Simulation summary

DFT (PBE) predicts that ordered Fe3Ge0.5Si0.5 (No. 123) (ε_biax = -1% in the (001) plane) has a magnetic moment of 1.57 μB per atom.
DFT (PBEsol) predicts that CrPt2CoO4 (C2/m) (-0.75% biaxial strain in the (001) plane) has a largest spin moment on one atom of 2.661 μB and a mean in-plane stress, positive in tension of -3.340 GPa.
SevenNet-0 (machine-learned potential) predicts that Ca2PbH6 (P-3m1) has a shear modulus (Hill average) of 23.26 GPa, a Young's modulus (Hill average) of 60.28 GPa, an elastic constant C11 of 85.41 GPa, an elastic constant C12 of 35.58 GPa, an elastic constant C13 of 33.25 GPa and an elastic constant C33 of 70.08 GPa.
As measured, CuAl2 (I4/mcm) has a volume of 14.96 Å³/atom (diffraction). r2SCAN meta-GGA predicts that CuAl2 (I4/mmm) has a volume of 14.2 Å³ per atom.
DFT (PBE) gives SnSi5C6 (No. 156) ([0001] axis strained uniaxially by +2%) an energy relative to the unstrained cell of 6.428 meV/atom and a uniaxial stress, positive in tension of 9.003 GPa.
DFT (PBEsol) gives Fe5Pt3Ni4 (Pm) (-2.4% biaxial strain in the (001) plane) a magnetic moment of 1.39 μB per atom.
PET-OMAD-S (machine-learned potential) predicts that Sn7Si (P3m1) (-0.75% biaxial strain in the (10-10) plane) has an energy relative to the unstrained cell of 0.833 meV/atom and a mean in-plane stress, positive in tension of -0.559 GPa.
Experimentally, Ti0.5Zr0.5Se2 (P2/m) has a volume of 23.13 Å³/atom (diffraction). rev-vdW-DF2 gives ordered Ti0.5Zr0.5Se2 (No. 164) a volume of 23.1 Å³ per atom.
HSE06+D3(BJ)-ATM predicts that MgP2TiTe6 (No. 5) (remark: not the ground state) has a magnetic moment of 0.20 μB per atom.
PBE+D3 gives an ultrathin sheet of GaSe (+1.5% in-plane uniaxial strain perpendicular to the shortest lattice vector) an ionization energy of 5.78 eV.
PET-OMat-S (machine-learned potential) gives wurtzite MgTe (P63mc) an elastic constant C44 of 10.34 GPa.
r2SCAN meta-GGA gives rock salt HgTe (No. 225) a density of states within about 0.2 eV of the Fermi level of 0.589 states/eV per atom and a mean Fermi velocity of 7.255 10⁵ m/s.
PBE+U gives Ga2EuTe4 (No. 66) a formation energy of -0.97 eV per atom.
In experiments on Ru (P63/mmc), a = 2.7, c = 4.28 Å (hcp) and the density is 12.2 g/cm³ (hexagonal close packed). DFT (PBEsol) predicts that hcp Ru has a lattice constant a of 2.690 Å, a lattice constant c of 4.250 Å, a density of 12.60 g/cm³, a mean distance to the nearest neighbour of 2.632 Å and a shortest distance from Ru to another atom of 2.632 Å.
DFT-LDA gives InAlPSb (P3m1) (on the lattice of InGaPSb) a density of states within about 0.2 eV of the Fermi level of 0.088 states/eV per atom.
revPBE predicts that TiCoNiAl (Pmmm) has a lowest optical phonon at the zone centre (negative if imaginary) of 91.87 cm⁻¹.
DFT (PBEsol) gives PdCoSi2 (No. 4) (ε_biax = -1% in the (001) plane) a volume of 12.1 Å³ per atom.
In experiments on ZnCu2SiTe4 (I-42m), the density is 5.77 g/cm³ (stannite, 300 K, X-ray) and a = 5.972, c = 11.797 Å (stannite, 300 K). DFT (PBEsol) predicts that stannite-type ZnCu2SiTe4 has a density of 5.806 g/cm³, a mean distance to the nearest neighbour of 2.553 Å, a lattice constant a of 5.949 Å, a lattice constant c of 11.81 Å and a mean distance from the Zn site to its 4 nearest neighbours of 2.655 Å.
GFN1-xTB (tight binding) predicts that Ga3In3As5Sb (No. 8) ([010] axis strained uniaxially by +1.5%) has a volume of 25.8 Å³ per atom.
DFT (PBE) predicts that Pd2LaSi2 (No. 139) ((001)-plane biaxial strain: +1.5%, cell clamped out of plane) has a density of states within about 0.2 eV of the Fermi level of 0.515 states/eV per atom, an energy relative to the unstrained cell of 6.260 meV/atom and a mean in-plane stress, positive in tension of 3.564 GPa.
PW91 gives In2NAs (No. 115) a density of states within about 0.2 eV of the Fermi level of 0.154 states/eV per atom and a mean Fermi velocity of 2.877 10⁵ m/s.
DFT (PBE) gives CuZnO2 (No. 123) a formation energy of -0.63 eV per atom.
DFT (PBE) predicts that cubic CsGeBr3 (at p = 0.5 GPa) has a hole mass (harmonic mean over directions) of 0.068 m_e.
MACE-MPA-0+D3(BJ) (machine-learned potential) predicts that ordered Sc0.5In0.25Al0.25N (No. 10) ((001)-plane biaxial strain: -1.5%, cell clamped out of plane) has an energy relative to the unstrained cell of 9.005 meV/atom and a mean in-plane stress, positive in tension of -9.298 GPa.
In the lab, C (R-3m) shows a = 2.456, c = 10.044 Å (3-layer polytype, powder, X-ray diffraction). In the lab, C (graphite 2H, P63/mmc) shows a density of 2.255 g/cm³. rev-vdW-DF2 gives rhombohedral graphite (C) (initialized in the C2/m phase) a density of 2.285 g/cm³, a mean distance to the nearest neighbour of 1.424 Å, a lattice constant a of 2.466 Å, a lattice constant c of 9.946 Å and a shortest distance from C to another atom of 1.424 Å.
When unstrained WS2 (2H, P63/mmc) is measured, the band gap is 1.3 eV (bulk). DFT-LDA predicts that WS2 (No. 194) (+4.5% uniaxial deformation along [1-100], cell otherwise fixed) has a theoretical band gap of 0.78 eV.
r2SCAN meta-GGA predicts that SnHfSrBaO6 (No. 84) has a volume of 13.9 Å³ per atom.
MACE-MPA-0 (machine-learned potential) gives CaAg2O2 (No. 15) a shear modulus (Hill average) of 10.88 GPa, a Young's modulus (Hill average) of 29.73 GPa, a Poisson's ratio (Hill average) of 0.366, a longitudinal speed of sound in a polycrystal of 3.189 km/s, a transverse speed of sound in a polycrystal of 1.466 km/s and an elastic Debye temperature of 184.7 K.
DFT (PBEsol) gives IrCo2Al (Immm) (-1% uniaxial strain along [100]) a longest distance from Al to its first shell of neighbours of 2.489 Å and a mean transverse strain of 0.344 %.
PBE+D3(BJ) predicts that ordered GaSe0.875S0.125 (No. 156) (at p = 1.5 GPa) has a volume of 23.2 Å³ per atom.
PET-MAD-S 1.6 (machine-learned potential) predicts that Sr6CN2S (P4/mmm) has a volume of 24.8 Å³ per atom.
DFT (PBE) gives a sheet of Zn2NCl a theoretical smallest direct gap of 0.484 eV.